DFT results

Crystal  Symmetry  System  Theory  Remark  Result  observed
palladium phosphide sulfide  Pbcn, No. 60  nanosheet, 1L nanosheet  rVV10  -  cleaving energy 0.52 J m-2  -
BaRuPtO6  P312, No. 149  Cu_i⁰, 27-atom supercell, elemental reference states  DFT (PBEsol)  doubtful  E_form 0.05 eV  -
Co2AsTe2  P63/mmc  sheet, 4 layers  rVV10  -  E_vac − EF 4.80 eV  -
CaTi2O4  Cmcm, No. 63  Zr_Ti, 1 out of 12  r2SCAN+rVV10  -  mean density of states in a window of roughly ±0.4 eV centred on EF 0.409 states/eV per atom  -
YScGa  Pnma, No. 62  -  DFT (r2SCAN)  -  volume per atom 23.7 Å³/atom  -
GaAl2P3  P3m1, No. 156  Ge_Ga (site 2 of 2), 1 out of 8  WC  doubtful: the moment doesn't fit the electron count, so bands are partly filled on this k-mesh  total magnetization of the cell 0.556 μB; largest single-site spin moment (m_max) 0.053 μB  -
Mg4Ag5Bi  P4/mmm, No. 123  -  DFT (r2SCAN)  -  a 3.385 Å; lattice parameter c 16.91 Å; ρ_calc 7.249 g/cm^3; mean nearest-neighbour distance 2.893 Å; minimum distance between any two atoms 2.847 Å  -
kagome-staircase nickel orthovanadate  -  -  RS-DDH  -  calculated largest energy gap near the Fermi level 2.875 eV; calculated electronic gap between occupied and empty levels 2.875 eV; largest single-site spin moment (m_max) 1.684 μB  band gap = 2.35 eV (Kagome staircase, commensurate antiferromagnetic state, single crystal, 1.6 K, optical absorption), ordered moment = 2.4 μB (single crystal, for Ni, 0.1 K, single-crystal neutron diffraction)
sodium hexachlorozirconate(IV)  R-3, No. 148  nanosheet, thickness of 4 layers  HSE06+D3(BJ)  -  calculated E_gap 4.99 eV  -
hexagonal iron monogermanide  -  -  DFT (PBEsol)  -  magnetic moment per atom 0.64 Bohr magnetons per atom  FeGe (P213): net moment = 0.5 μB/atom (on a bulk sample)
TaVCrC2(11-20) surface  R3m, No. 160  8.9-Å-thick slab  optPBE-vdW  -  mean density of states in a window of roughly ±0.2 eV centred on EF 0.744 states/eV per atom; DOS spin polarization near EF -3.34 %; largest single-site spin moment (m_max) 1.198 μB  -
FePd2Zn  -  (110) slab, ≈8 Å thick, Zn → Ag substitution at the outermost Zn sites  DFT (r2SCAN)  doubtful  DOS spin polarization near EF -49.63 %  -
LaY2Sc2  -  (101) slab, ~12 Å thick, indexed on the ordered crystal's axes, outermost Sc replaced by Lu  hybrid DFT (HSE06)  -  mean density of states in a window of roughly ±0.2 eV centred on EF 0.913 states/eV per atom  -
Ba2InO3Cl  P4/nmm  (100) surface, 4.2 Å film  DFT (r2SCAN)  -  surface energy γ 0.71 J m-2  -
La2Pd3AuP4  P-4m2, No. 115  P_Pd⁰ (4-fold site), simulation box of 40 atoms  vdW-DF2  -  mean density of states in a window of roughly ±0.4 eV centred on EF 0.384 states/eV per atom  -
Ca2GaAl2(010) surface  C2/m, No. 12  8.9-Å-thick slab  DFT (r2SCAN)  -  mean nearest-neighbour distance 2.826 Å; extent of the slab's atomic coordinates along the surface normal 7.054 Å; minimum distance between any two atoms 2.555 Å  -
ScHf2Zn9(100) surface  C2/m, No. 12  12.5-Å-thick slab  hybrid DFT (HSE06)  -  E_vac − EF 4.00 eV  -
BaCaFeN2  C2/m  -  DFT (PBEsol)  not the ground state  mean density of states in a window of roughly ±0.2 eV centred on EF 0.359 states/eV per atom; DOS spin polarization near EF 27.80 %; VRH shear modulus G 25.12 GPa; Hill Young's modulus EH 65.93 GPa; largest single-site spin moment (m_max) 1.310 μB; ν_VRH 0.312  -
BeCN2(100) surface  I-4m2, No. 119  11.8-Å-thick slab  hybrid DFT (HSE06)  -  electron affinity (EA) 1.59 eV  -
Sr2IrGe  Amm2  (010) surface, 11.8 Å film  vdW-DF2  -  E_vac − EF 3.42 eV  -
VPtSe4  C2/m, No. 12  nanosheet, 1L nanosheet  rVV10  doubtful: the cells may differ in a second way, such as a distortion that only some of them made, so their differences needn't come from the stated change  valence band maximum below the vacuum level 5.01 eV  -
BaSrIrGa  Cm, No. 8  -  DFT (r2SCAN)  -  volume per atom 35.1 Å³/atom  -
Pt3GeBi5  -  (10-10) slab, ~11 Å thick, indexed on the ordered crystal's axes, outermost Bi replaced by As  DFT (r2SCAN)  -  mean density of states in a window of roughly ±0.2 eV centred on EF 0.447 states/eV per atom  -
Mg2La3In  P4/mmm, No. 123  -  r2SCAN+SOC  -  mean density of states in a window of roughly ±0.2 eV centred on EF 1.139 states/eV per atom  -
Co2PtNi8  C2/m  (100) surface, 6.1 Å film  hybrid DFT (HSE06)  doubtful: the cells may be in different spin or electronic states, so their differences needn't come from the stated change  E_vac − EF 3.95 eV  -
gallium orthovanadate  P2/c, No. 13  -  PET-MAD-S 1.6+D3(BJ) (machine-learned potential)  -  volume per atom 9.6 Å³/atom  -
Sc3CoAl3Sn2  P31m, No. 157  -  BEEF-vdW  -  mean density of states in a window of roughly ±0.4 eV centred on EF 0.472 states/eV per atom  -
Co2TeO3Cl2  P21/m, No. 11  -  HISS  -  magnetic moment per atom 0.75 Bohr magnetons per atom  -
Rh3Bi2Se2  C2/m  -  PET-OMAD-S (machine-learned potential)  -  VRH shear modulus G 26.62 GPa; Hill Young's modulus EH 70.94 GPa; ν_VRH 0.333  -
ceric oxide  -  (111) slab, ≈9 Å thick, O → S substitution at the outermost O sites  DFT (PBEsol)  -  calculated lowest direct bandgap 1.268 eV  -
Mg3ZnO4  P4/nmm  (100) surface, 4.5 Å film  HISS  -  calculated lowest direct bandgap 2.459 eV  -
CaNb3O6  Immm  Ta substituting for Nb (6-fold site), 1 in 12  r2SCAN+D3(BJ)-ATM  -  mean density of states in a window of roughly ±0.4 eV centred on EF 0.324 states/eV per atom  -